[PET-OMAD-S (machine-learned potential)] ClGeSb (P3m1, no. 156) (remark: doubtful: it relaxed to a cell whose proportions differ from the given one's by over 8%; without LO-TO splitting): maximum zone-center phonon frequency (no LO-TO splitting) = 161 cm^-1
[PET-OMAD-S (machine-learned potential)] CuLi₂ (R3m, no. 160) (remark: without LO-TO splitting): maximum zone-center phonon frequency (no LO-TO splitting) = 355 cm^-1
[MACE-MPA-0+D3(BJ) (machine-learned potential)] Sb₂Te₃ (R3̄m, no. 166), ε_biax = -3% in the (0001) plane (remark: without LO-TO splitting): maximum zone-center phonon frequency (no LO-TO splitting) = 182 cm^-1 [experiment: unstrained Sb2Te3 (R-3m): highest zone-centre phonon = 166.4 cm⁻¹ (Raman)]
[r²SCAN] rock-salt NSc (Fm3̄m, no. 225) (remark: without LO-TO splitting): maximum zone-center phonon frequency (no LO-TO splitting) = 306 cm^-1 [experiment: NSc (Fm-3m): highest zone-centre phonon = 340.7 cm⁻¹ (film, spectroscopic ellipsometry)]
[GGA-PBE] ordered PbSe₀.₅Te₀.₅ (R3m, no. 160) (remark: without LO-TO splitting): maximum zone-center phonon frequency (no LO-TO splitting) = 147 cm^-1
[PBE+D3(BJ)] S₄SnW (P6̄m2, no. 187) (remark: without LO-TO splitting): maximum zone-center phonon frequency (no LO-TO splitting) = 402 cm^-1
[PET-MAD-S 1.6 (machine-learned potential)] Al₃In₂NP₄ (R3m, no. 160) (remark: without LO-TO splitting): maximum zone-center phonon frequency (no LO-TO splitting) = 707 cm^-1
[GGA-PBE] ordered K₁.₅Li₀.₅CrO₄ (P3̄m1, no. 164) (remark: without LO-TO splitting): maximum zone-center phonon frequency (no LO-TO splitting) = 959 cm^-1
[MACE-MPA-0 (machine-learned potential)] AgO₆ScTi₂ (I4̄2m, no. 121) (remark: without LO-TO splitting): maximum zone-center phonon frequency (no LO-TO splitting) = 785 cm^-1
[PET-OMat-S (machine-learned potential)] Bi₂CaMg₂ (P3̄m1, no. 164), under uniaxial strain of -1% in the [11̄00] direction (remark: without LO-TO splitting): maximum zone-center phonon frequency (no LO-TO splitting) = 225 cm^-1
[PET-OMat-S (machine-learned potential)] Eu2CrMnAs4 (Imm2) (remark: without LO-TO splitting): maximum zone-center phonon frequency (no LO-TO splitting) = 271 cm^-1
[PET-OMat-S (machine-learned potential)] L12 Al₃Sc, ε_biax = +0.75% in the (001) plane (remark: without LO-TO splitting): maximum zone-center phonon frequency (no LO-TO splitting) = 326 cm^-1
[GGA-PBEsol] AlGaInSb₃ (Cm, no. 8) (remark: without LO-TO splitting): maximum zone-center phonon frequency (no LO-TO splitting) = 307 cm^-1
[GGA-PBE] GaAl5Sb6 (P3m1) (remark: without LO-TO splitting): maximum zone-center phonon frequency (no LO-TO splitting) = 319 cm^-1
[non-SCC DFTB (tight binding)] β-N₄Si₃, ε_biax = +2.4% in the (0001) plane (remark: without LO-TO splitting): maximum zone-center phonon frequency (no LO-TO splitting) = 1072 cm^-1 [experiment: unstrained N4Si3 (P63/m): highest zone-centre phonon = 1047 cm⁻¹ (Raman)]
[GGA-PBEsol] zinc-blende CGe (F4̄3m, no. 216), ε_biax = -2.25% in the (110) plane (remark: without LO-TO splitting): maximum zone-center phonon frequency (no LO-TO splitting) = 700 cm^-1